| formula | space group | case | functional | volume per atom [Å³/atom] | experiment |
|---|---|---|---|---|---|
| BaPt4Ga | No. 216 | - | HSE06 | 19.2 | - |
| BaCoNiP2 | No. 119 | - | r2SCAN | 18.1 | - |
| Rb2Cd2F4BrCl | No. 107 | - | WC | 23.4 | - |
| TiOs2Sn | No. 225 | - | SevenNet-l3i5 (machine-learned potential) | 16.0 | - |
| Cs2ZnCl2Br2 | I4/mmm | - | HSE06 | 34.1 | - |
| sodium silicide | No. 156 | - | r2SCAN+D4 | 25.6 | NaSi (C2/c): volume 24.23 Å³/atom (293 K, diffraction) |
| CaCoPtO6 | P312 | - | optB88-vdW | 12.2 | - |
| MgScNO | No. 123 | - | r2SCAN | 10.6 | - |
| Zn3S2Se | Immm | - | r2SCAN | 17.1 | - |
| CaTe3 | No. 41 | - | r2SCAN | 34.1 | - |
| CsLiSnBr2Cl4 | No. 5 | - | HSE06 | 34.5 | - |
| L12 TaRh3 | - | -1.2% strain applied along the [001] axis | PBEsol | 14.2 | unstrained TaRh3 (Pm-3m): volume 14.38 Å³/atom (diffraction) |
| Zr2Au3Ag | No. 99 | - | PET-OMat-S (machine-learned potential) | 19.1 | - |
| Ca2RuH6 | Fm-3m | - | PET-MAD-S 1.6+D3(BJ) (machine-learned potential) | 10.0 | - |
| AlBSb2 | No. 31 | - | PET-OMat-S (machine-learned potential) | 23.8 | - |
| NbMo3Ru4 | No. 187 | - | OFR2 | 14.7 | - |
| Pt6GaSb | No. 225 | - | HSE06 | 15.6 | - |
| In2Ga3AsP4 | No. 160 | - | PBEsol | 22.7 | - |
| InGaN2 | No. 115 | - | GFN1-xTB (tight binding) | 14.8 | - |
| TiMo3S4Te4 | No. 156 | - | rVV10 | 22.6 | - |
| Sc2InYN4 | No. 65 | - | r2SCAN | 12.6 | - |
| Sr3Ga2O6 | I4/mmm | - | LDA | 13.1 | - |
| ThSe2Cl2 | No. 12 | - | MACE-MPA-0+D3(BJ) (machine-learned potential) | 28.7 | - |
| Heusler Ni2MgSb | - | - | MACE-MPA-0 (machine-learned potential) | 14.9 | volume 13.84 Å³/atom (diffraction) |
| CsInBr3 | No. 44 | -3% isotropic strain within the (001) plane | r2SCAN | 43.0 | - |
| Zn6Ag2B | No. 225 | - | PET-MAD-S 1.6 (machine-learned potential) | 14.5 | - |
| CrB-type yttrium monosilicide | - | +3% isotropic strain within the (100) plane | LDA | 21.3 | - |
| HfAgNiAl | No. 186 | - | AM05 | 15.8 | - |
| BaAg2PtAu | No. 107 | - | MACE-MPA-0 (machine-learned potential) | 24.3 | - |
| SiGeS4 | P21 | - | HSE06+D3(BJ) | 22.5 | - |
| In2Ga2As3Sb | No. 156 | -0.5% isotropic strain within the (0001) plane | LDA | 26.1 | - |
| Cd3HgSe4 | No. 160 | - | PBEsol | 28.3 | - |